DFT results

According to r²SCAN, a neutral vacancy on the Cl sublattice in tetragonal PbCs2Cl2At2 (I4/mmm) (35-atom cell, μi = μi(pure element)) has an E_form of 3.56 eV.

At the PBEsol level, the (001) surface of wolframite-type MoFeO4 (7.3 Å thin film) shows a γ_surf of 0.95 J m-2.

According to r²SCAN, Fe replacing Cu in tetragonal intermetallic Pd2Cu (I4/mmm) (site fraction 1/9) has a unit-cell parameter a of 2.755 Å, a length of lattice vector c of 10.95 Å, an avg. dopant–NN distance (12 neighbors) of 2.659 Å and a volume change per atom of 0.305 %.

According to SevenNet-l3i5 (machine-learned potential), hexagonal nickel silicide Ni17Si (P-6m2) (long dopant–dopant distance) has a pair interaction energy E_int (negative values indicate attraction) of -0.083 eV.

At the PBEsol level, the (100) surface of tetragonal cerium titanium germanide CeTiGe (P4/nmm) (6.0 Å thin film) shows a mean distance to the closest neighbouring atom of 2.751 Å, a height difference between the highest and lowest nuclei in the film of 4.008 Å and a minimum nearest-neighbour distance of 2.618 Å.

At the HSE06 level, the (10-10) surface of hexagonal intermetallic YbCdSn (P-62m) (6.5 Å thin film) (remark: doubtful: it includes the strain energy of another functional's geometry) shows a γ_surf of 0.97 J m-2.

Experiment gives undoped ZrBaO3 (perovskite, Pm-3m) a band gap of 5.0 eV (powder, optical spectroscopy). At the HSE06 level, As replacing O in cubic ZrBaO3 (site fraction 1/24) (remark: doubtful: the cell isn't fully relaxed) shows a calculated largest gap near EF of 1.309 eV, a calculated gap between the highest occupied and lowest unoccupied levels of 1.193 eV, a net magnetic moment of the simulation cell (spin only) of 1 μ_B and a largest local magnetic moment (spin contribution) of 0.432 μ_B.

At the r²SCAN level, the (110) surface of Ti5NiGa4 (P4/mmm) (5.9 Å film) (remark: doubtful) shows a density of states N(E) averaged over approximately EF ± 0.2 eV of 1.028 states/eV per atom.

At the r²SCAN+rVV10 level, the (010) surface of orthorhombic BaHOBr (Pnma) (6.5 Å thin film) shows a γ_surf of 0.49 J m-2.

At the r²SCAN+D3(BJ) level, a neutral vacancy on the Se sublattice (site 2 of 9) in trigonal Pt5SSe9 (P3m1) (60-atom cell, μi = μi(pure element)) shows an E_form of 2.05 eV.

At the HSE06 level, Mg replacing Ge in D019 Mn3Ge (site fraction 1/6) (remark: doubtful: it includes the strain energy of another functional's geometry) shows a substitution energy of 2.16 eV.

At the PBEsol level, the (11-20) surface of hexagonal hafnium telluride HfTe (P-6m2) (11.1 Å thin film) shows a density of states N(E) averaged over approximately EF ± 0.2 eV of 0.449 states/eV per atom.